| formula | space group | case | functional | remark | result | lab value |
|---|---|---|---|---|---|---|
| NaSnP | P6₃mc | - | r2SCAN meta-GGA | - | computed least direct gap 1.52 eV | - |
| TaI₂Cl₂ | Immm | - | optB86b-vdW | - | computed band gap 1.03 eV | - |
| half-Heusler lithium magnesium nitride | - | - | rev-vdW-DF2 | - | density 2.43 g/cm³ | LiMgN (antifluorite type): density 2.41 g/cm³ |
| Ba₂TaO₃N | Immm | - | HSE06 hybrid DFT | - | volume 16.1 Å³/atom | - |
| RaZrO3 | Pm-3m | - | DD-r2SCANH with spin-orbit coupling | - | computed band gap 5.55 eV | - |
| K₂HF | P4/mmm | - | r2SCAN+rVV10 | - | energy of formation -1.63 eV/atom | - |
| TiRhGa | F-43m | - | r2SCAN meta-GGA | - | width of the hyperbolic range of photon energy 0.00 eV; chroma C* 10; lightness L* 79; redness a* 1; yellowness b* 9; least plasma energy over polarisations 3.90 eV | - |
| Na2Be3Al2F14 | P21 | - | r2SCAN+rVV10 | - | net moment 0.00 μB/atom | - |
| GeB2O5 | Pna21 | - | r2SCAN meta-GGA | - | static permittivity 4.1 | - |
| rock salt terbium bismuthide | - | - | r2SCAN+rVV10 | 4f levels left out | computed band gap 0.00 eV | - |
| thallium(I) orthovanadate (Tl₃VO₄) | Imm2 | - | the Bethe-Salpeter equation (on r2SCAN's bands) | - | total oscillator strength of the first bright exciton 1.88 per nm³; best-polarised oscillator strength of the first bright exciton 5.6 per nm³; binding energy of the lowest singlet exciton by the Bethe-Salpeter equation 0.379 eV; height of the first bright exciton above the lowest singlet 0.000 meV | - |
| Rb₂PtSe₂ | Immm | - | r2SCAN, of the electrons alone | - | birefringence 0.883; refractive index 2.328 | - |
| HfAsI | P3m1 | - | r2SCAN+D4 | - | mean electron mass 1.07 m_e | - |
| YCoIrB₂ | I-4m2 | - | r2SCAN meta-GGA | - | density 9.26 g/cm³; cohesive energy 6.32 eV/atom; states at Fermi level 0.291 per eV per atom | - |
| Y₂SiCl₂ | P-3m1 | temperature: 300, bands: hse06, doping: 20 | r2SCAN's bands fitted to HSE06's (with spin-orbit coupling) | - | band gap of the bands used, in HSE06 with spin-orbit coupling, negative for an overlap 0.28 eV | - |
| Li₂IrN | Immm | - | isotropic Eliashberg theory in PBEsol | - | superconducting temperature by isotropic Eliashberg theory 0.0 K | - |
| SrLaAu4 | Imm2 | - | linear response in PBEsol | - | electron-phonon coupling λ 0.47 | - |
| manganese titanate (MnTiO₃) | Pnma | - | r2SCAN+U | - | largest atomic moment 4.19 μB; magnetisation 0.00 T; lead of parallel spins over the best other order -18 meV per magnetic atom | MnTiO3 (R-3): ordered moment 4.529 μB (for Mn, 5 K, neutron powder diffraction) |
| W₂KrS₄ | P-6m2 | - | r2SCAN+rVV10, averaged at 300 K | - | mean hole mass 1.44 mₑ | - |
| FrLaO₂ | P6₃/mmc | - | HSE06 hybrid DFT | - | static permittivity 24.0 | - |
| NaYPd2As2 | P63/mmc | - | r2SCAN meta-GGA | - | net moment 0.00 μB/atom | - |
| Cs₂K₇O₃I₃ | P4/mmm | - | r2SCAN+rVV10 | - | volume 31.5 Å³/atom | - |
| CaBeB | P-6m2 | - | DFT (PBE) | - | energy of formation 0.23 eV/atom | - |
| Yb₂CdPb | P4/mmm | - | BEEF-vdW | - | energy of formation -0.40 eV/atom | - |
| Ga | Fm-3m | - | r2SCAN+rVV10 | - | volume 17.6 Å³/atom | Ga (Cmcm): volume 18.63 Å³/atom (220 K, diffraction) |
| MnAgAs | P4/nmm | - | r2SCAN+rVV10 | - | mean electron mass 0.13 m_e | - |
| TaNb2GaB4 | P-6m2 | - | DFT (PBEsol) | - | logarithmic mean energy of the phonons that couple 30.7 meV; London penetration depth without defects 41 nm; coherence length without defects 1328 nm; product of λ and the phonons' mean square energy 917 meV² | - |
| lead bromide (PbBr₂) | Fm-3m | - | r2SCAN+rVV10 | - | density 6.23 g/cm³; cohesive energy 3.03 eV/atom | PbBr2 (Pnma): density 6.67 g/cm³, cohesive energy 2.42 eV per atom (heats of formation) |
| cesium hafnium iodide (Cs₂HfI₆) | P-3m1 | - | r2SCAN+rVV10 | - | change of the mean refractive index with pressure 87.85 10⁻³ per GPa; largest stress-optic coefficient 47.6 per TPa; largest acousto-optic figure of merit for longitudinal sound 259.41 10⁻¹⁵ s³/kg; largest Brillouin figure n⁷p²/ρv 1472.9 10⁻⁹ m² s/kg | - |
| ordered CuBr₀.₅Cl₀.₅ | P-4m2 | - | HSE06 hybrid DFT | - | computed band gap 2.31 eV | - |
| TlMoO2F3 | P21 | - | HSE06 hybrid DFT | - | computed least direct gap 3.92 eV; computed band gap with spin-orbit coupling 3.91 eV | - |
| Ba₃PbS₄ | I4/mmm | - | HSE06 hybrid DFT | - | computed band gap 2.56 eV | - |